DFT results

Q: What does GGA-PBE give for ordered Si₀.₃₇₅Ge₀.₆₂₅ [P4̄3m] (biaxial ε∥ = +1%, (001) plane) (remark: without LO-TO splitting)?
A: The ω_max(Γ) is 388 cm-1.

Task: estimate the PET-OMAD-S (machine-learned potential) result for PtAu [R3̄m].
Answer: energy difference ΔE with respect to the Pm phase -29.82 meV atom⁻¹

Q: What does RPBE give for an isolated sheet of HfSeTe?
A: The ionization energy is 4.73 eV.

Task: estimate the HSE06@PBE result for yttrium monoaluminate [R3̄] (biaxial ε∥ = +0.5%, (0001) plane).
Answer: computed bandgap 6.57 eV

Q: What does PBE0@PBE give for zinc-blende HfC [F-43m] (remark: doubtful: the step to a band edge, which was taken from another method's bands, may not hold here)?
A: The computed smallest direct gap is 1.547 eV.

Q: What does r²SCAN give for hcp hafnium metal (-1% strain applied along the [112̄0] axis)?
A: The density of states within about 0.2 eV of the Fermi energy is 0.661 states/eV per atom, the mean carrier speed at the Fermi energy is 4.598 10⁵ m/s, the E(ε) − E(0) is 1.115 meV atom⁻¹ and the uniaxial stress (+ tensile, − compressive) is -1.555 GPa.

Task: estimate the PET-OMat-S (machine-learned potential) result for gamma-Cu₃Sn (at 3 GPa).
Answer: H − H(Pmmn) 61.10 meV atom⁻¹

Q: What does r²SCAN give for wolframite-type scandium orthotantalate (+3% strain applied along the [001] axis) (remark: doubtful)?
A: The electron band mass is 1.94 m₀.

Q: What does PBE+D3(BJ) give for ordered In₀.₅Ga₀.₅S₀.₂₅Se₀.₇₅ [P3m1] (+1% strain applied along the [11̄00] axis)?
A: The atomic volume is 26.1 A^3/atom.

Task: estimate the r2SCAN+rVV10 result for iron dichloride [C2/m] (remark: not the ground state).
Answer: highest spin moment of any atom 3.592 μB
As measured, FeCl2 (rhombohedral, R-3m) has an ordered moment of 4.5 μB (for Fe, neutron diffraction).

Task: estimate the optB86b-vdW result for Zr₃Mo₃Bi₂ [R32] (remark: doubtful).
Answer: density of states within about 0.2 eV of the Fermi energy 0.629 states/eV per atom

Task: estimate the PBE+U result for Gd₆Co₆AsP₁₆ [I4̄3m].
Answer: a 10.01 Å

Q: What does AM05 give for ordered CdSe₀.₅Te₀.₅ [P3m1]?
A: The atomic volume is 31.6 A^3/atom.

Task: estimate the GGA-PBEsol result for HfWO₅ [Pm] (biaxial ε∥ = +3%, (100) plane).
Answer: atomic volume 14.2 A^3/atom

Q: What does PET-OMAD-S (machine-learned potential) give for a sheet of GaHO2 (on the lattice of AuHO2) (remark: without LO-TO splitting)?
A: The ω_max(Γ) is 1374 cm-1.

Task: estimate the DFT-LDA result for HfMoS₂Te₂ [P3m1] (biaxial ε∥ = -1.6%, (0001) plane).
Answer: density of states within about 0.2 eV of the Fermi energy 0.443 states/eV per atom

Q: What does HSE06@PBE give for ordered Mg₀.₂Zn₀.₈O [C2/m]?
A: The computed bandgap is 3.24 eV.
Measurements on Mg0.2Zn0.8O (alloy, wurtzite, P63mc) find an optical gap of 3.75 eV (film, 300 K, nominal composition, Mg fraction 0.1725 by EDX, Tauc plot of absorption).

Q: What does Stillinger-Weber (force field) give for ordered ZnS₀.₅Se₀.₅ [P3m1] ((0001) plane strained biaxially by +4.5%, remaining dimensions unchanged)?
A: The E(ε) − E(0) is 46.22 meV atom⁻¹ and the half-trace of the in-plane stress tensor (compression negative) is 7.253 GPa.

Q: What does AM05 give for Fe4PtNi2 [R-3m] (on the lattice of Fe4CoNi2)?
A: The magnetization M is 1.80 Bohr magnetons per atom.

Q: What does r²SCAN give for MoFeCo₂P₂ [P6̄2m] (+3% strain applied along the [0001] axis) (remark: doubtful)?
A: The E(ε) − E(0) is 8.027 meV atom⁻¹ and the uniaxial stress (+ tensile, − compressive) is 7.234 GPa.

Q: What does r²SCAN give for Cd₃SeTe₂ [Imm2]?
A: The a is 4.544 Å, the b is 13.63 Å, the unit-cell parameter c is 6.400 Å, the calculated density is 5.627 g/cm3, the avg. NN distance rNN is 2.723 Å and the shortest Se–neighbor distance in the first coordination shell is 2.663 Å.

Q: What does r²SCAN give for In₃Al₃AsSb₅ [Pmm2] (biaxial ε∥ = +2%, (001) plane)?
A: The computed bandgap is 0.75 eV.

Task: estimate the DFT-LDA result for ordered In₀.₆Ga₀.₄Sb [R3m] (biaxial ε∥ = -2%, (0001) plane).
Answer: atomic volume 30.5 A^3/atom

Q: What does DFT-LDA give for InAu₇O₄ [C2/m]?
A: The computed smallest direct gap is 0.519 eV.

Task: estimate the MACE-MPA-0 (machine-learned potential) result for MnFePdNi₅ [P4/mmm] (biaxial ε∥ = -0.8%, (100) plane).
Answer: E(ε) − E(0) 1.283 meV atom⁻¹ and half-trace of the in-plane stress tensor (compression negative) -2.182 GPa

Task: estimate the SevenNet-l3i5 (machine-learned potential) result for MgCr₄S₈ [R3m] (+4.5% [112̄0] uniaxial strain, lateral dimensions fixed) (remark: doubtful).
Answer: E(ε) − E(0) 10.76 meV atom⁻¹ and uniaxial stress (+ tensile, − compressive) 3.991 GPa

Q: What does GGA-PBEsol give for fluorite-type CoSi2 [Fm-3m] (-2% uniaxial strain along [111])?
A: The computed bandgap is 0.00 eV.

Q: What does GGA-PBE give for MoReTe₄ [P6̄m2] (at 1.5 GPa)?
A: The magnetization M is 0.10 Bohr magnetons per atom.

Q: What does LAK give for GaAl₂N₃ [P3m1] (biaxial ε∥ = +2%, (112̄0) plane)?
A: The computed smallest direct gap is 3.544 eV.
In experiments on GaAl2N3 (alloy, P63mc), the band gap is 4.87 eV (film, optical transmittance and reflectance).

Q: What does GGA-PBEsol give for AlBN₂ [P3m1] (biaxial ε∥ = +2%, (0001) plane) (remark: without LO-TO splitting)?
A: The ω_max(Γ) is 1016 cm-1.

Q: What does SevenNet-l3i5 (machine-learned potential) give for ordered Ga₀.₂₅In₀.₇₅P₀.₅Sb₀.₅ [R3m]?
A: The atomic volume is 29.8 A^3/atom.

Q: What does GGA-PBE give for Ba₂ZnTeO₆ [Fm3̄m]?
A: The computed bandgap is 0.77 eV.
In experiments on Ba2ZnTeO6 (12-layer polytype, R-3m), the band gap is 3.52 eV (powder, UV-visible absorption).